Simulation summary

With HSE03, we obtain for a 2D sheet of GeSSe (remark: doubtful) an electron affinity of 5.7 eV. With r²SCAN+D3(BJ), we obtain for Ag2Li4BiSb in P4/mmm (1 + 1 superlattice) (remark: doubtful: the cells may differ in a second way, such as a distortion that only some of them made, so their differences needn't come from the stated change) a N(E) within ~0.4 eV of EF of 0.155 states/eV per atom. Calculations on a 2D sheet of CdI2 (two layers, turned 180°, I over a deeper I) with LDA yield an electron affinity of 4.0 eV. With PBE, we obtain for ordered Hf0.5Ti0.5O2 in I-4m2 (1 + 1 superlattice) an atomic volume of 13 Å3/atom. Calculations on Mg2CdP2 in P-4m2 with r²SCAN (remark: doubtful: it includes the strain energy of another functional's geometry) yield an E_f of -0.5 eV per atom. With r²SCAN, we obtain for WO3 in R-3c (remark: doubtful) a me* of 0.28 mₑ. When WO3 (P21/c) is measured, the electron mass is 0.9 m_e (298 K, approximate value). Calculations on sinoite (Si2N2O) with r²SCAN yield a me* of 0.46 mₑ. Calculations on ordered ZrTa0.5Nb0.5CN in Pc (2 + 2 superlattice) with PET-OMat-S (machine-learned potential) yield a bulk modulus K of 256 GPa. With PET-OMAD-S (machine-learned potential), we obtain for Au3CuSn2Sb2 in P2/m (1 + 1 superlattice) an atomic volume of 22 Å3/atom. Calculations on ZrSi2CGe2 in Imm2 with PBEsol yield an E_f of 0.1 eV per atom. Calculations on a sheet of TaS2 (two layers, turned 180°, S over a hollow) with PBE yield a theoretical band-gap energy of 0.0 eV. Calculations on a sheet of InGaO2 (two layers, turned 180°, O over In) with PBE+D3(BJ) yield an average nearest-neighbor distance ⟨dNN⟩ of 2.046 Å. Calculations on LiAuPdO2 in Imm2 with PBE yield an atomic volume of 13 Å3/atom. With PBE+D3(BJ), we obtain for a 2D sheet of InSbSeTe2 a theoretical Eg (direct) of 0.623 eV. With PBEsol, we obtain for ordered In0.5Ga0.25Al0.25As in Pmm2 an atomic volume of 25 Å3/atom. With PBE, we obtain for CoNiSi2Ge2 in P4mm (1 + 1 superlattice) a ρ of 6.205 g/cm^3, an average nearest-neighbor distance ⟨dNN⟩ of 2.375 Å, a lattice constant a of 3.924 Å, a unit-cell parameter c of 5.545 Å, a mean separation ⟨d⟩ between silicon and its 4 closest neighbors of 2.340 Å and a mean separation ⟨d⟩ between germanium and its 4 closest neighbors of 2.468 Å. Calculations on a sheet of TaSSe with r²SCAN (remark: doubtful: it includes the strain energy of another functional's geometry) yield an E_f of -1.1 eV per atom. Calculations on Ru4Ir2CoNi in Pmmn (2 + 2 superlattice) with MACE-MPA-0 (machine-learned potential) yield an atomic volume of 13 Å3/atom. With r²SCAN, we obtain for ordered Cd0.5Zn0.5Se0.5S0.5 in P-4m2 (2 + 2 superlattice) a hole conductivity effective mass (directional harmonic mean) of 0.313 mₑ. Calculations on RuOs in P-3m1 (2 + 2 superlattice) with PET-OMat-S (machine-learned potential) yield an atomic volume of 14 Å3/atom. With PBE, we obtain for W2ReMoSe8 in P-6m2 (2 + 2 superlattice) (remark: doubtful: it includes the strain energy of another functional's geometry) an E_f of -0.4 eV per atom. Calculations on a 2D sheet of ordered In0.5Ga0.5S0.5Te0.5 (two layers, turned 180°, S over a hollow) with PBE+D3(BJ) (remark: doubtful) yield a VBM depth below vacuum of 4.7 eV. Calculations on Co2NiIrAl4 in P4/mmm (2 + 2 superlattice) with TPSS yield a N(E) within ~0.4 eV of EF of 0.471 states/eV per atom. With PBE, we obtain for CuCoNiGe2 in Pm (2 + 2 superlattice) a theoretical band-gap energy of 0.0 eV. With PBE, we obtain for Co in Fm-3m an atomic volume of 11 Å3/atom. In the lab, it shows a volume of 11.17 Å³/atom (diffraction). Calculations on ordered Zn0.5Cd0.5Se0.5Te0.5 in P-4m2 (4 + 4 superlattice) with PBE+D3(BJ) (remark: doubtful: the cell isn't fully relaxed) yield an atomic volume of 29 Å3/atom. With LDA, we obtain for a 2D sheet of NbS2 a N(E) within ~0.2 eV of EF of 0.853 states/eV per atom. Calculations on Sn2Ge2SeSTe2 in P4mm (1 + 1 superlattice) with PBEsol yield an atomic volume of 26 Å3/atom. With r²SCAN+SOC, we obtain for SrNaInHg in P4/mmm (2 + 2 superlattice) (remark: doubtful: it includes the strain energy of another functional's geometry) an E_f of -0.4 eV per atom. Calculations on a 2D sheet of GeSe2 (two layers, turned 180°, Se over Se) with PBE+D3(BJ) yield a work function φ of 5.5 eV. Calculations on a 2D sheet of Zn2AsBr (two layers, parallel, Br over Zn) with PET-OMAD-S+D3(BJ) (machine-learned potential) yield an adhesion energy between the two layers of 0.391 J m-2. Calculations on a 2D sheet of InS (two layers, parallel, S over S) with HSE06 yield a theoretical band-gap energy of 2.4 eV.